DFT results

beta-Ti3Au [Pm-3n]; rVV10; formation energy: -0.33 eV per atom
rock-salt EuSe [Fm-3m]; vdW-DF3-opt2; spin moment of Eu: 6.75 μB; vs expt.: ordered moment = 6.96 μB (NaCl type, for Eu, extrapolated to 0 K)
ilmenite CoTiO3, using the r2SCAN+U-optimized structure; G0W0@HSE06; theoretical band gap: 3.96 eV; vs expt.: band gap = 2.28 eV
monazite LaPO4; LDA; electronic permittivity: 3.64
A15 Cr3Ir; LDA; lattice constant a: 4.557 Å; vs expt.: a = 4.685 Å (A15)
cubic Na2WO4; r2SCAN+rVV10, corrected for spin-orbit coupling; formation energy: -2.35 eV per atom; vs expt.: formation enthalpy = -1547 kJ/mol
NbFeSb half-Heusler; r2SCAN+D3; theoretical least direct gap: 1.42 eV
B20 PtAl; r²SCAN; volume: 14.5 Å³ per atom
fluorite-type AuGa2; SCAN; volume: 18.1 Å³ per atom; vs expt.: volume = 18.57 Å³/atom (diffraction)
Tl3CuNb2Se12 [P21/c]; LDA; theoretical band gap: 0.77 eV
L12 Cu3Au; SCAN; volume: 12.8 Å³ per atom; vs expt.: volume = 13.08 Å³/atom (diffraction)
Ba2NiWO6 [Fm-3m]; PBE; lattice constant a: 8.128 Å; vs expt.: a = 8.064 Å (diffraction)
Cs2CdSn3Se8 [P212121]; r²SCAN; lattice constant a: 8.061 Å; lattice constant b: 13.146 Å; lattice constant c: 18.751 Å; vs expt.: a = 7.934, b = 12.734, c = 18.539 Å (293 K, diffraction, on the paper's own axes)
TlAgSe2 [P-31m]; revPBE+D3 (remark: D3 may have made this false); formation energy: 0.20 eV per atom
KI [Fm-3m]; PBE+D3; highest phonon at Γ with LO-TO splitting: 140 cm⁻¹; LO phonon at Γ: 140 cm⁻¹; vs expt.: zone-centre LO phonon = 139 cm⁻¹ (rock-salt, single crystal, from assignment of second-order Raman spectra)
KFeO2 [Pbca]; HSE06; theoretical band gap: 4.76 eV